MACE-MPA-0 (machine-learned potential) gives Bi2O2Te in I4/mmm (-0.8% biaxial strain in the (110) plane) an energy difference ΔE with respect to the unstrained lattice of 1.334 meV/atom and a mean biaxial stress (tension positive) of -1.315 GPa.

PBEsol gives Rh3PtAl4 in Pmmm (at 3 GPa) a volume per atom of 13.3 Å³/atom.

HSE06 gives Cd4 S2 Se3 Zn1 in R3m (under biaxial strain of -1% in the (0001) plane) a calculated band gap Eg of 1.53 eV.

r²SCAN+D3(BJ) gives Cl2 Ga1 O2 Tl1 in C2/c a volume per atom of 18.6 Å³/atom.

HSEsol predicts that Mg2YSi2 in P4/mmm (+1.6% biaxial strain in the (001) plane) has a calculated band gap Eg of 0.00 eV.

HSE06 predicts that Cd3 Mg2 S4 Te1 in R3m (fixed Mg2Zn3S4Te cell) has a calculated minimum direct band gap of 1.425 eV.

PET-OMAD-S (machine-learned potential) predicts that ScAlSi in P-62m has a formation energy of -0.60 eV/atom.

r2SCAN predicts that Ta2Ti2C3 in R3m has a volume per atom of 11.9 Å³/atom.

PET-OMat-S (machine-learned potential) predicts that As3 Ga1 In3 Sb1 in R3m has a volume per atom of 29.7 Å³/atom.

PBEsol predicts that Pb1 S3 Sn1 in C2/m has a formation energy of -0.38 eV/atom.

PBEsol gives NiSi in P4/nmm a density of electronic states g(E) within roughly 0.2 eV on either side of the Fermi level of 0.288 states/eV per atom and an average Fermi velocity of 5.777 10⁵ m/s.

PBEsol predicts that Mo2 N2 Ru1 Ti1 in Imm2 has a vL (polycrystal) of 7.067 km s⁻¹, an aggregate shear-wave velocity VS of 3.699 km s⁻¹ and an elastic-constant Debye temperature TD of 545.3 K.

r2SCAN predicts that Ti2TaGe in Fm-3m has a volume per atom of 16.0 Å³/atom.

LDA predicts that Al1 Co3 Cu1 W1 in I4/mmm (remark: doubtful: it includes the strain energy of another functional's geometry) has a formation energy of -0.16 eV/atom.

PBEsol gives Bi1 O6 Pb1 Pt1 in P312 a volume per atom of 14.0 Å³/atom.

r2SCAN gives Hf1 P3 Y2 in P-3m1 a unit-cell parameter a of 3.887 Å, a unit-cell parameter c of 9.600 Å, a crystal density of 5.939 g/cm³ and a mean nearest-neighbor separation of 2.729 Å.

LDA gives C3 Ge1 Si2 in Cm (under biaxial strain of +2% in the (001) plane) a calculated band gap Eg of 0.57 eV.

WC gives Re1 Rh2 in Immm a density of electronic states g(E) within roughly 0.2 eV on either side of the Fermi level of 0.911 states/eV per atom and an average Fermi velocity of 4.454 10⁵ m/s.

LDA predicts that Br1 H3 Sn2 in Cmcm (remark: doubtful: the gap is so narrow that the bands may be inverted) has a harmonic average of the effective mass of holes over crystal directions of 0.172 m_0.

PBEsol gives Li2 Mg1 S4 Sn1 in I-42m a compression modulus of 40 GPa.

LDA gives Al1 Te1 in R-3m (+1.5% equibiaxial strain in (0001), other strain components zero) a calculated band gap Eg of 0.88 eV.

HSE06 predicts that Al1 Nb5 in Cmmm has a calculated band gap Eg of 0.00 eV.

In the lab, unstrained CaTe (Fm-3m) shows a volume of 31.93 Å³/atom (diffraction). PBEsol predicts that rock-salt CaTe in Fm-3m (under biaxial strain of -1.2% in the (001) plane) has a volume per atom of 30.6 Å³/atom.

PBEsol gives ordered Ba0.25Sr0.75O in Pm-3m (under biaxial strain of -1% in the (001) plane) a calculated minimum direct band gap of 2.200 eV.

r²SCAN+rVV10 predicts that Ge1 Mg1 S2 in P6_3mc (fixed MgSnS2 cell) (remark: without LO-TO splitting) has a highest optical phonon frequency at Γ of 365 cm-1.

SevenNet-l3i5 (machine-learned potential) predicts that Ga1 Sb1 Si1 in P-3m1 has a lowest zone-center optical phonon frequency (negative if imaginary) of 39.54 cm-1.

r2SCAN gives Al5 Cu1 Rh4 in P-6m2 a formation energy of -0.69 eV/atom.

Experiment gives Nb1 O2 (I41/a) a formation enthalpy of -194 kcal/mol (298 K). OFR2 gives Nb1 O2 in Pa-3 a formation energy of -2.46 eV/atom.

HSE06 predicts that Cu3 Ir4 Pb2 in P-3m1 has a volume per atom of 15.3 Å³/atom.

GFN1-xTB (tight binding) gives C1 Ge4 Si1 in P3m1 (at 4.5 gigapascals) a density of electronic states g(E) within roughly 0.2 eV on either side of the Fermi level of 0.114 states/eV per atom.

HSEsol gives Cu1 Mo2 Ni3 Ti6 in I4mm a density of electronic states g(E) within roughly 0.4 eV on either side of the Fermi level of 0.743 states/eV per atom.

PBEsol predicts that Au2 Bi1 In2 Sb1 in P-4m2 (+3% equibiaxial strain in (001), other strain components zero) has a density of electronic states g(E) within roughly 0.2 eV on either side of the Fermi level of 0.384 states/eV per atom, an energy difference ΔE with respect to the unstrained lattice of 22.24 meV/atom and a mean biaxial stress (tension positive) of 4.332 GPa.